## hexagonal LiCaSn [No. 187]
r2SCAN+SOC results
heat of formation: -0.64 eV/atom

## orthorhombic Al4Ga2PNAs4 [No. 21]
SevenNet-0 (machine-learned potential) results
heat of formation: -0.47 eV/atom

## monoclinic Si5GeN8 [No. 6], biaxially strained by -3% in the (001) plane
DFT (PBE) results
energy relative to the unstrained structure: 28.08 meV per atom
direction-averaged in-plane stress σip (positive for tension): -13.99 GPa

## hexagonal TiO2 [No. 180]
DFT (PBEsol) results
V/N: 19.7 Å³/atom
measured: TiO2 (P42/mnm): volume = 10.41 Å³/atom (diffraction)